| Formula | Symmetry | System | Functional | Volume [Å³ per atom] | lab value |
|---|---|---|---|---|---|
| LiH2N | P-421m | - | r2SCAN+D3(BJ) | 7.1 | LiH2N (I-4): volume = 8.13 Å³/atom (diffraction) |
| Ag10PtAu | #69 | (100)-plane biaxial strain: -1.5% | HSE06 | 17.2 | - |
| MgSiO3 | #155 | - | PBEsol | 8.7 | MgSiO3 (Pbca): volume = 10.41 Å³/atom (diffraction) |
| Pt4Sn | I4/m | - | PBEsol | 15.9 | - |